| formula | space group | system | functional | remark | result | measured |
|---|---|---|---|---|---|---|
| SnPdNi2 | Ama2 | P = 4 GPa | r²SCAN+SOC | - | calculated E_gap 0.0 eV | - |
| CSe2 | P42/mnm | - | r²SCAN+D3(BJ) | doubtful | CBM effective mass 1.13 m_0 | - |
| Fe3Si2 | R-3m | -2.25% biaxial strain in (0001), no Poisson relaxation | PET-OMat-S (machine-learned potential) | - | ΔE vs. the undeformed cell 20.28 meV atom⁻¹; average in-plane normal stress (+ tensile, − compressive) -12.21 GPa | - |
| Zn3STe2 | C222 | - | DFT (r2SCAN) | - | hole conductivity effective mass (directional harmonic mean) 0.348 m_0 | - |
| Ga5P3As2 | C2 | - | DFT-PBEsol | - | hole conductivity effective mass (directional harmonic mean) 0.160 m_0 | - |
| PtNb3S8 | P-3m1 | - | vdW-DF2 | - | mean atomic volume 22 Å³/atom | - |
| SnAu4GeSb2 | Cmmm | - | DFT (r2SCAN) | - | mass per unit volume 11.41 g/cm^3; mean nearest-neighbour (NN) spacing 2.765 Å | - |
| MgPb3Sn2Te6 | P3m1 | - | DFT-PBEsol | - | formation energy -0.4 eV/atom | - |
| PtSiGe | I-4 | - | DFT (r2SCAN) | - | N(E) within ~0.4 eV of EF 0.290 states/eV per atom; energy per atom referenced to the P4/nmm atomic arrangement 18.75 meV atom⁻¹ | - |
| Ag3AuCd2O8 | P-1 | -3.6% biaxial strain in the (010) plane | PET-OMAD-S (machine-learned potential) | - | mean atomic volume 12 Å³/atom | - |
| AgTaF6 | P42/mcm | - | PET-MAD-S 1.6 (machine-learned potential) | - | mean atomic volume 15 Å³/atom | volume 14.98 Å³/atom (diffraction) |
| MnAgCuAl | F-43m | -1% biaxial strain in the (001) plane | DFT-PBEsol | - | net magnetization 0.9 Bohr magnetons per atom | - |
| Ni2WSi2 | I4/mmm | - | DFT-PBEsol | without LO-TO splitting | top zone-centre optical mode 582 cm-1 | - |
| Ga4TeSe3 | P63mc | [1-100] axis strained uniaxially by +1.5% | rev-vdW-DF2 | - | average Poisson strain -0.346 % | - |
| AlInSb2 | R3m | (0001)-plane biaxial strain: +1% | DFT (r2SCAN) | - | lowest ω_opt(Γ) (< 0 if imaginary) 42.85 cm-1 | - |
| BiTi2ScO6 | I4mm | - | DFT-PBEsol | - | formation energy -2.6 eV/atom | - |